Calculated properties

## Sn2NiPd [P4mm, #99]
SevenNet-l3i5 (machine-learned potential) results
mean atomic volume: 18 Å3/atom

## FeTi2 [Fd-3m, #227]
SevenNet-l3i5 (machine-learned potential) results
mean atomic volume: 15 Å3/atom

## ordered Cd0.2Mg0.8Se0.2Te0.8 [Imm2, #44]
DFT-LDA results
mean atomic volume: 32 Å3/atom

## Ti2LaB2 [I4/mmm, #139]
MACE-MPA-0 (machine-learned potential) results
mean atomic volume: 17 Å3/atom

## Lu2SiSe [R-3m]
HISS results
mean atomic volume: 23 Å3/atom

## TiTa4SSe9 [R3m, #160]
r2SCAN+rVV10 results
mean atomic volume: 22 Å3/atom

## PtVNb2 [P4_2/mmc, #131], spins ferromagnetic
OFR2 results
remark: doubtful
mean atomic volume: 16 Å3/atom

## YIn3Sc2N6 [P3m1, #156]
HSE results
mean atomic volume: 12 Å3/atom

## FeBa2F6 [I4/mmm, #139]
r²SCAN results
mean atomic volume: 15 Å3/atom

## MgHg5SeTe5 [P3m1]
PET-OMAD-S+D3(BJ) (machine-learned potential) results
mean atomic volume: 32 Å3/atom

## GaCoU [P-62m, #189], +2.4% biaxial strain in the (0001) plane
MACE-MPA-0 (machine-learned potential) results
mean atomic volume: 17 Å3/atom

## Al3PtIr2 [P4/mmm, #123]
DFT-LDA results
mean atomic volume: 14 Å3/atom

## SnSSe [Pm, #6]
HSE06+D3 results
mean atomic volume: 25 Å3/atom

## AlNb2C MAX phase
HSE results
mean atomic volume: 14 Å3/atom

## Hg7Cu [Fmmm]
PET-OMat-S (machine-learned potential) results
mean atomic volume: 25 Å3/atom

## hcp Al
MEAM (force field) results
mean atomic volume: 17 Å3/atom
measured: Al (Fm-3m): volume = 16.60 Å³/atom (diffraction)

## Hf5Se4 [I4/m, #87]
r²SCAN results
mean atomic volume: 21 Å3/atom

## Ga6AlPSb6 [Imm2], -2% biaxial strain in the (001) plane
HSE results
mean atomic volume: 27 Å3/atom

## monoclinic Cu2GeS3
PET-OMat-S (machine-learned potential) results
mean atomic volume: 19 Å3/atom

## TeAsCl [P3m1, #156]
rev-vdW-DF2 results
mean atomic volume: 27 Å3/atom

## Cr2W3Ta3 [Immm, #71]
r²SCAN results
mean atomic volume: 16 Å3/atom

## TeF6 [Im-3m, #229], at 6 GPa
MACE-MPA-0+D3(BJ) (machine-learned potential) results
mean atomic volume: 15 Å3/atom

## Pb3WO6 [Fm-3m], at 1.5 GPa
r²SCAN results
mean atomic volume: 16 Å3/atom

## VTiZrN3 [P3m1, #156], -3% biaxial strain in the (11-20) plane
PET-OMat-S (machine-learned potential) results
mean atomic volume: 10 Å3/atom